Simulation summary

Calculations on Sc₂Ge (P4/nmm) with HSE06 yield a V/N of 21 A^3/atom.
Calculations on PdAg₂Br₆ (P3̄1m) with WC yield a V/N of 25 A^3/atom.
Calculations on GaAl3N4 (P3m1) (+0.75% uniaxial strain along [0001]) with r²SCAN yield a V/N of 11 A^3/atom.
With r²SCAN, we obtain for BaPdZn₂ (R3̄m) a V/N of 24 A^3/atom.
With r²SCAN, we obtain for Cu₂ZrP₂ (P3̄m1) a V/N of 15 A^3/atom.
With mBEEF, we obtain for LaInTe2 (Amm2) a V/N of 31 A^3/atom.
With PET-MAD-S 1.6 (machine-learned potential), we obtain for ZnPbAsSb (Cc) a V/N of 30 A^3/atom.
Calculations on Ca₂PtGaO₆ (R3̄) with r²SCAN yield a V/N of 11 A^3/atom.
Calculations on ordered Mg₀.₅Cd₀.₂₅Zn₀.₂₅O (P4̄m2) (uniaxial strain ∥ [001]: -0.5%) with SevenNet-0 (machine-learned potential) yield a V/N of 13 A^3/atom.
In the lab, unstrained MgSiO3 (Pbca) shows a volume of 10.43 Å³/atom (diffraction). With PET-OMAD-S+D3(BJ) (machine-learned potential), we obtain for MgSiO₃ (C2/m) (biaxial ε∥ = +2.4%, (001) plane) a V/N of 10 A^3/atom.
With r²SCAN, we obtain for Mg₃SSe₂ (Immm) a V/N of 20 A^3/atom.
In the lab, unstrained Sc3InN (Pm-3m) shows a volume of 17.60 Å³/atom (diffraction). With optB88-vdW, we obtain for antiperovskite Sc3InN (Pm-3m) (-3.6% uniaxial strain along [110]) a V/N of 17 A^3/atom.